[mBEEF] BiKCsF6 (P3m1, trigonal): volume = 19.1 Å³ per atom
[PET-OMAD-S (machine-learned potential)] Zn2CdS3 (Cc, monoclinic): volume = 20.9 Å³ per atom
[r2SCAN] Ga5AlP4Sb2 (Pmm2), -1.5% biaxial strain in the (001) plane: volume = 22.5 Å³ per atom
[MACE-MPA-0 (machine-learned potential)] AlRhPdZn (Imm2): volume = 14.0 Å³ per atom
[MACE-MPA-0 (machine-learned potential)] AlSb3Nb4O16 (P1, triclinic): volume = 15.4 Å³ per atom
[rigid-ion Morse (force field)] Ba3Ti2O7 (Fmm2), -2.25% uniaxial strain along [010] (remark: doubtful): volume = 14.2 Å³ per atom
[HSE06] ScIn3AlN5 (R3m): volume = 14.2 Å³ per atom
[SevenNet-0 (machine-learned potential)] Pb2GeSi7 (R3m) (remark: doubtful: it relaxed to a cell whose proportions differ from the given one's by over 8%): volume = 24.6 Å³ per atom
[WC] CuAg2Pt3 (P-3m1, trigonal): volume = 15.0 Å³ per atom
[r2SCAN+D3(BJ)-ATM] HfSeTe (P3m1): volume = 28.3 Å³ per atom
[PET-MAD-S 1.6 (machine-learned potential)] AlB2-type TaB2 (P6/mmm, hexagonal): volume = 9.1 Å³ per atom; vs lab value: volume 8.93 Å³/atom (diffraction)
[AM05] MoRu2Si (P4/mmm): volume = 13.2 Å³ per atom